C22H18B2 (space group P21/c), at a pressure of 4 GPa
functional: HSE06+D3
calculated lowest direct bandgap: 2.784 eV
harmonic mean of the directional hole effective masses: 2.161 m_0

Y4RhTe3 (space group Cmmm)
functional: PBEsol
calculated energy gap: 0.00 eV

Mg1 Pd2 Zr1 (space group P4/mmm)
functional: r2SCAN
density of states N(E) averaged over approximately EF ± 0.4 eV: 0.701 states/eV per atom

wurtzite ZnS (space group P63mc)
functional: PET-OMat-S (machine-learned potential)
elastic stiffness coefficient c44: 30.06 GPa
Voigt-Reuss-Hill Poisson ratio ν_VRH: 0.294
speed of sound (longitudinal, polycrystalline): 5.468 km s⁻¹
transverse elastic wave velocity in the polycrystal: 2.951 km s⁻¹
Debye temperature from elastic constants: 359.9 K
measured: C44 28.6 GPa, Poisson's ratio 0.31 (single crystal); ZnS (F-43m): transverse speed of sound 2.78 km/s (from the shear modulus and density); ZnS (cubic, F-43m): Debye temperature 315 K (300 K); ZnS (sphalerite, F-43m): longitudinal speed of sound 5.31 km/s

Cd2 Cl12 Co2 K1 Rb1 (space group C2)
functional: PBEsol
remark: doubtful
harmonic mean of the directional hole effective masses: 4.861 m_0

14H-SiC
functional: r²SCAN+D3(BJ)
average volume per atom: 10.2 Å³ per atom
measured: volume 10.35 Å³/atom (diffraction)

Ca2 Mn1 O6 Sb1 (space group C2/m)
functional: vdW-DF-cx+U
remark: not the ground state
calculated energy gap: 1.30 eV

Al4B3P3As4 (space group R3m), -0.75% uniaxial strain along [0001]
functional: PBEsol
average volume per atom: 17.8 Å³ per atom

C8H10N2O6 (space group P1), at a pressure of 3 GPa
functional: r²SCAN+D3(BJ)
average volume per atom: 7.8 Å³ per atom
measured: C8H10N2O6 (P1) at ambient pressure: volume 9.63 Å³/atom (293 K, diffraction)

Mg1 O6 Pb1 Ti1 Zn1 (space group R3), with the lattice vectors of MgZnPbMnO6
functional: PBEsol
harmonic mean of the directional hole effective masses: 1.952 m_0

F1 H1 La2 Te2 (space group P-6m2)
functional: HSE06
calculated lowest direct bandgap: 2.439 eV
G_VRH: 43.00 GPa
E_VRH: 106.6 GPa
elastic stiffness coefficient c11: 127.9 GPa
elastic stiffness coefficient c12: 48.16 GPa
elastic stiffness coefficient c13: 37.37 GPa

Ga6 S2 Se3 (space group R-3m)
functional: PBEsol
formation energy from the elements: -0.37 eV/atom

β-Cr2N (space group P-31m), +3% uniaxial strain along [1-100]
functional: r²SCAN-L
density of states N(E) averaged over approximately EF ± 0.2 eV: 1.072 states/eV per atom
total energy per atom referenced to zero strain: 7.856 meV per atom
σ_uniaxial (tensile > 0): 9.293 GPa

Co1 O6 Pb1 Ru1 (space group P312)
functional: HSE06
net spin moment: 0.14 μB/atom

Ga2 P1 Sb1 (space group Pmc21), with the lattice vectors of Ga2AsP
functional: HSE06
calculated energy gap: 0.93 eV

Ni3 Pt1 V6 (space group Amm2), at a pressure of 8 GPa
functional: PBEsol
average volume per atom: 11.9 Å³ per atom

FeNiHf2O6 (space group R3)
functional: SCAN
remark: doubtful: the run may have ended in a false, metastable or unconverged electronic or spin state
largest local spin magnetic moment μ_spin: 3.693 μ_B

Br6 Ni2 Zn1 (space group P-31m)
functional: rVV10
net spin moment: 0.44 μB/atom

C4H12Br4FeAs (space group F-43m)
functional: SevenNet-l3i5+D3(BJ) (machine-learned potential)
G_VRH: 4.78 GPa
E_VRH: 12.62 GPa
elastic stiffness coefficient c11: 16.59 GPa
elastic stiffness coefficient c12: 9.22 GPa
elastic stiffness coefficient c44: 5.69 GPa
Voigt-Reuss-Hill Poisson ratio ν_VRH: 0.320

Hf3Si2 (space group P4/mbm)
functional: r2SCAN
calculated energy gap: 0.00 eV

Hf4InSn (space group Cmmm)
functional: PET-MAD-S 1.6 (machine-learned potential)
lowest ω_opt(Γ) (< 0 if imaginary): 38.30 cm^-1

Bi1 I6 K1 Mg1 (space group P312), (0001)-plane biaxial strain: +0.5%
functional: r²SCAN+rVV10
average volume per atom: 42.6 Å³ per atom

brookite (TiO2), shear strain of +5.4% between the [001] and [100] directions
functional: PBEsol
harmonic mean of the directional hole effective masses: 1.493 m_0
total energy per atom referenced to zero strain: 10.12 meV per atom
shear stress: 5.604 GPa
measured: unstrained TiO2 (anatase, I41/amd): hole mass 0.8 m_e

Ag2 Hg1 Se4 Si1 (space group I-42m)
functional: SevenNet-0 (machine-learned potential)
formation energy from the elements: -0.27 eV/atom

HfZrPdS6 (space group P1), +1% biaxial strain in the (010) plane
functional: HSE06+D3
longest center-to-vertex distance in the Pd coordination polyhedron: 2.366 Å
strain perpendicular to the (010) plane: -1.594 %

C4 Nb2 W1 Zr1 (space group R3m)
functional: PBEsol
density of states N(E) averaged over approximately EF ± 0.2 eV: 0.318 states/eV per atom
G_VRH: 211.9 GPa
E_VRH: 519.3 GPa
elastic stiffness coefficient c11: 583.7 GPa
elastic stiffness coefficient c12: 160.7 GPa
elastic stiffness coefficient c13: 200.0 GPa

Fe2 N1 S3 (space group C2/m), C2/m ordered phase, 0% dissimilar pairs
functional: r2SCAN
mass per unit volume: 4.712 g/cm³
avg. NN distance rNN: 2.005 Å
a: 8.973 Å
b-axis length: 6.632 Å
lattice parameter c: 6.884 Å
interaxial angle β in the conventional cell: 130.2 degrees

P2 Te3 (space group C2/m)
functional: vdW-DF2
lowest ω_opt(Γ) (< 0 if imaginary): -123.8 cm^-1

Co2 Ta1 Ti1 (space group Pmmm), atomic ordering with Pmmm symmetry
functional: SevenNet-0 (machine-learned potential)
formation energy from the elements: -0.27 eV/atom

Ge1 Pb1 Si1 (space group P-3m1), (0001)-plane biaxial strain: -1.2%
functional: PBEsol
remark: doubtful
total energy per atom referenced to zero strain: 2.583 meV per atom

Hf3ZrRu4 (space group C2/m)
functional: PET-OMAD-S (machine-learned potential)
average volume per atom: 16.6 Å³ per atom

Al6Te2Se3S (space group P3m1)
functional: TM
electron band mass: 0.48 m_0